## monoclinic C2H6Se6 [P21/c]
r²SCAN+D3(BJ) results
average electron effective mass: 1.46 m_0

## rhombohedral Ti3CrGe4 [R-3m]
DFT (LDA) results
total magnetic moment per atom: 0.23 μB per atom

## tetragonal Ba3In2O6 [I4/mmm], under uniaxial strain of +1.5% in the [100] direction
DFT-r2SCAN results
unit-cell edge length c: 21.63 Å
ρ_calc: 6.371 g/cc
nearest-neighbor distance averaged over all atoms: 2.255 Å
smallest first-neighbour distance of barium: 2.557 Å
maximum first-shell Ba–neighbour separation r_max: 2.794 Å
average lateral strain: -0.580 %
lab value: unstrained Ba3In2O6 (I4/mmm): a = 4.187, c = 21.704 Å (diffraction)

## cubic WNiCoCu [F-43m]
MACE-MPA-0 (machine-learned potential) results
remark: without LO-TO splitting
ω_max(Γ): 221 cm⁻¹

## monoclinic Na4MgSi2Se6 [C2]
MS1 results
remark: doubtful
directional harmonic mean hole mass ⟨1/m_h*⟩⁻¹: 1.433 m_0

## orthorhombic Ag3Sn, under +4.5% shear between [010] and [001]
AM05 results
density of states within about 0.2 eV of the Fermi energy: 0.280 states/eV per atom

## In5Ga3Te4Se4 [P3m1], -1% biaxial strain in the (0001) plane
HSE06+D3 results
volume: 30.7 Å^3/atom

## orthorhombic Ti3Ni4Ge4 [Immm], (001) plane strained biaxially by +0.5%
vdW-DF3-opt1 results
volume: 13.6 Å^3/atom